- intermetallic Hf2ZrMoPb2 (space group Immm), (001) surface, 22.7 Å film: PBE D(E) averaged from about 0.2 eV below to about 0.2 eV above EF 0.558 states/eV per atom
- ordered Sn0.5Si0.25Ge0.25C (space group P-4m2), indium substituting for tin, 1 in 8: HSE06 theoretical largest spacing between adjacent energy levels near the Fermi level 1.270 eV, theoretical E_LUMO − E_HOMO 0.000 eV, total magnetic moment per cell 0.997 μ_B, highest spin magnetic moment among all atomic sites 0.132 μ_B
- PdNiGe2 (space group Pmc21): LDA a-axis lattice constant 3.465 Å, b lattice parameter 5.947 Å, unit-cell parameter c 5.468 Å, density ρ 9.150 g cm⁻³, average distance from each atom to its closest neighbor 2.368 Å, shortest nearest-neighbor distance 2.342 Å
- In6AsP2Sb3 (space group P31m), (10-10) surface, 13.4 Å film: WC electron affinity (EA) 4.1 eV
- ordered Hf0.5Ti0.5S3 (space group Pm), 2D slab, 2 layers: r2SCAN+rVV10 (remark: doubtful) ionization potential (IP) 6.1 eV
- InAl2P3 (space group P3m1): PBE0@PBE theoretical E_gap 2.6 eV
- ordered Si0.5Ge0.5 (space group Pmma), (100) surface, 4.0 Å film, hydrogen-capped: PBE electron affinity (EA) 2.9 eV
- Hf2ZrSe6 (space group C2/m), sheet, 1 layer: vdW-DF-cx ionization potential (IP) 5.6 eV
- alpha-NiS (space group P63/mmc): MACE-MPA-0 (machine-learned potential) cell volume per atom 13 A^3/atom [experiment: volume 13.71 Å³/atom (300 K, diffraction)]
- NiSi2 (nickel disilicide) (space group Fm-3m), (111) surface, 18.7 Å film: PET-MAD-S 1.6 (machine-learned potential) γ_surf 1.3 J m-2
- CsCdBr3 (cesium cadmium bromide) (space group P63/mmc): PBE0@PBE theoretical direct band gap 4.788 eV [experiment: optical gap 4.1 eV (experimental value quoted from earlier work)]
- CsNaF2 (space group R-3m): PET-MAD-S 1.6+D3(BJ) (machine-learned potential) ΔHf -2.8 eV atom⁻¹
- SiC (silicon carbide) (space group C2), neutral silicon monovacancy (site 2 of 3), 30-atom cell: LDA D(E) averaged from about 0.4 eV below to about 0.4 eV above EF 0.134 states/eV per atom
- Ta2NbN5 (tantalum niobium nitride) (space group Cmc21): PBE (remark: doubtful: it includes the strain energy of another functional's geometry) mixing energy relative to Ta3N5 and Nb3N5 in the Cmcm structure -0.773 meV per atom
- NaMgBO3 (space group C2/c): PBE theoretical largest spacing between adjacent energy levels near the Fermi level 3.611 eV, theoretical E_LUMO − E_HOMO 3.611 eV
- Ta2VC3 (tantalum vanadium carbide) (space group Immm), (010) surface, 4.4 Å film: PBE (remark: doubtful: it includes the strain energy of another functional's geometry) γ_surf 1.6 J m-2
- In2AsSb (space group P3m1), neutral In vacancy (next to 1 As and 3 Sb), 36-atom cell, from the pure elements: LDA (remark: doubtful: it includes the strain energy of another functional's geometry) defect formation enthalpy ΔHf 2.1 eV
- AlSb (aluminum antimonide) (space group P3m1), tellurium substituting for antimony, under -0.75% of biaxial strain in the (0001) plane, 1 in 18: PBEsol a-axis lattice constant 4.317 Å, unit-cell parameter c 7.113 Å, average distance from the dopant site to its 4 nearest neighbors 2.734 Å, relative change in volume per atom -0.556 %
- InGa4AlP6 (indium gallium aluminum phosphide) (space group P3m1), titanium substituting for gallium (site 1 of 4), 1 in 12: optB88-vdW (remark: doubtful: it includes the strain energy of another functional's geometry) energy of substitution 0.1 eV
- ZrSiC2 (space group R3m), (11-20) surface, 6.6 Å film: LDA electron affinity (EA) 3.2 eV
- CrTiHfN3 (chromium titanium hafnium nitride) (space group Imm2): HSE03 theoretical E_gap 0.0 eV
- intermetallic TiMoAl4 (space group Amm2), under -1% of biaxial strain in the (010) plane (on the ordered crystal's own axes): PBE D(E) averaged from about 0.4 eV below to about 0.4 eV above EF 0.618 states/eV per atom
- ordered Mg0.5Cd0.5Se (space group I-42d): PBEsol density ρ 4.506 g cm⁻³, average distance from each atom to its closest neighbor 2.585 Å, a-axis lattice constant 6.001 Å, unit-cell parameter c 12.06 Å, average distance from Se to its 4 nearest neighbors 2.603 Å
- ThB12 (thorium dodecaboride) (space group Fm-3m), (001) surface, 11.3 Å film: rVV10 work function φ 5.1 eV